RhNaK<sub>2</sub>H<sub>6</sub> in P-3m1, No. 164
functional: BLYP
c<sub>44</sub>: 4.22 GPa
Poisson's ratio (Hill): 0.223
v<sub>L</sub> (polycrystal): 3.500 km s⁻¹
transverse wave speed c<sub>T</sub> in a polycrystalline solid: 2.091 km s⁻¹
θ<sub>D</sub> from elastic constants: 263.5 K

Ga<sub>3</sub>CuIn<sub>2</sub>O<sub>6</sub> in C2/m, No. 12, +3% biaxial strain in the (001) plane, other dimensions held
functional: DFT (r2SCAN)
average DOS within approximately ±0.4 eV of the Fermi level: 0.202 states/eV per atom
E<sub>strain</sub>: 21.63 meV atom⁻¹
avg. in-plane stress (+ = tension): 8.893 GPa

Ga<sub>3</sub>SeS<sub>2</sub> in P-1, No. 2
functional: PET-OMat-S+D3(BJ) (machine-learned potential)
E<sub>form</sub>: -0.66 eV per atom

Y2C3N6 in C2/m, -4.5% biaxial strain in the (001) plane
functional: DFT-PBEsol
lowest zone-center optical phonon frequency (negative if imaginary): 118.1 cm^-1

NiPtSi in P3m1, No. 156, +3.6% uniaxial strain along [1-100], other dimensions held
functional: DFT (r2SCAN)
average DOS within approximately ±0.2 eV of the Fermi level: 0.389 states/eV per atom
direction-averaged Drude plasma frequency: 5.259 eV
directionally averaged resistivity–mean free path product: 11.74 10⁻¹⁶ Ω m²
E<sub>strain</sub>: 15.45 meV atom⁻¹
uniaxial tensile stress (negative in compression): 9.803 GPa

PbSnGe<sub>2</sub> in Pmc2<sub>1</sub>, No. 26
functional: DFT (r2SCAN)
cell volume per atom: 30.2 Å³/atom

ZrAg<sub>2</sub>Cl<sub>6</sub> in R-3, No. 148, +1% biaxial strain in the (0001) plane
functional: DFT (LDA)
calculated direct band gap: 2.618 eV

Sn<sub>2</sub>Ag in I4/mcm, No. 140
functional: DFT-PBEsol
E<sub>form</sub>: -0.03 eV per atom

BeTe in F-43m, +1.2% biaxial strain in the (110) plane
functional: WC
cell volume per atom: 22.5 Å³/atom

Mg<sub>3</sub>CdO<sub>4</sub> in R-3m, No. 166
functional: PET-OMat-S (machine-learned potential)
Hill shear modulus: 87.15 GPa
isotropic Young's modulus in the Voigt–Reuss–Hill (VRH) scheme: 216.7 GPa
c<sub>11</sub>: 263.8 GPa
c<sub>12</sub>: 86.44 GPa
c<sub>13</sub>: 67.66 GPa
c<sub>33</sub>: 294.1 GPa

SrMg2Cu in R3m
functional: SevenNet-l3i5 (machine-learned potential)
E<sub>form</sub>: -0.03 eV per atom

GaCsSe<sub>2</sub> in C2/c, No. 15
functional: DFT (r2SCAN)
a-axis length: 7.758 angstrom
cell parameter along the b axis: 12.69 angstrom
cell parameter along the c axis: 6.196 angstrom
ρ: 4.279 g/cm³
⟨d<sub>NN</sub>⟩: 2.768 angstrom
β (conventional cell): 113.5 °
lab value: a = 7.651, b = 12.552, c = 6.17 Å (295 K, powder X-ray diffraction, on the paper's own axes)